At the r2SCAN meta-GGA level, TiZnF6 [Fm-3m] shows a ∂E_g/∂p of -32.2 meV/GPa, a theoretical volumetric deformation potential of the energy gap of 3.09 eV, a theoretical hydrostatic deformation potential of the lowest direct gap (dE/d ln V) of 3.10 eV and a modulus of hydrostatic compression of 96.0 GPa.

According to r²SCAN+rVV10, C12H6N4O2Zn [Pc] has a ∂E_g/∂p of -150 meV/GPa, a theoretical volumetric deformation potential of the energy gap of 2.91 eV, a theoretical hydrostatic deformation potential of the lowest direct gap (dE/d ln V) of 2.67 eV and a modulus of hydrostatic compression of 19.4 GPa.

According to r²SCAN+rVV10, Hg3Ta2SO4F10 [Fdd2] has a ∂E_g/∂p of 18.6 meV/GPa, a theoretical volumetric deformation potential of the energy gap of -0.49 eV, a theoretical hydrostatic deformation potential of the lowest direct gap (dE/d ln V) of -0.53 eV and a modulus of hydrostatic compression of 26.6 GPa.

At the r2SCAN meta-GGA level, olivine Mg2GeO4 shows a ∂E_g/∂p of 35.6 meV/GPa, a theoretical volumetric deformation potential of the energy gap of -4.31 eV, a theoretical hydrostatic deformation potential of the lowest direct gap (dE/d ln V) of -4.31 eV and a modulus of hydrostatic compression of 121 GPa. As measured, it has a bulk modulus of 120 GPa (Brillouin spectroscopy).